Simulation summary

Formula  Symmetry  System  Method  Remark  Result  lab value
BaFe2P2  I4/mmm  -  PBEsol  -  a-axis length 3.774 Å; length of lattice vector c 12.07 Å; ρ 6.006 g/cm3; average nearest-neighbor distance 2.402 Å  a = 3.84, c = 12.442 Å
TaNbCN  Cm  -  r2SCAN  -  mean density of states in a window of roughly ±0.2 eV centred on E$_{F}$ 0.514 states/eV per atom; average band velocity magnitude at E$_{F}$ 3.440 10⁵ m/s  -
wurtzite InSb  P6$_{3}$mc  (0001) plane strained biaxially by +1.6%  r2SCAN  -  lowest optical phonon frequency at Γ (imaginary shown as negative) 31.79 cm^-1  -
TaIrS$_{4}$  Pmn2$_{1}$  (001) plane strained biaxially by +0.8%  HSE06@PBE  doubtful: the step to a band edge, which was taken from another method's bands, may not hold here  computed E$_{gap}$ 1.08 eV  -
Mg5HgSTe2Se3  Cm  +2.4% biaxial strain in the (100) plane  PBEsol  -  maximum first-shell S–neighbour separation r$_{max}$ 2.545 Å; ε$_{⊥}$ (normal to the (100) plane) -2.869 %  -
GaAlNSb  R3m  at 2 GPa  PBE+D3(BJ)  doubtful: the k-mesh, or the interpolation on it, may be too coarse  mean density of states in a window of roughly ±0.2 eV centred on E$_{F}$ 0.237 states/eV per atom; average band velocity magnitude at E$_{F}$ 9.205 10⁵ m/s  -
ordered W$_{0.75}$Mo$_{0.25}$S$_{2}$  P$\bar{6}$m2  uniaxially strained by +0.5% along [1$\bar{1}$00]  GFN1-xTB (tight binding)  -  V/N 17.2 Å³ per atom  -
Sc$_{2}$GaAlO$_{6}$  Cm  -  PBEsol  -  V/N 10.9 Å³ per atom  -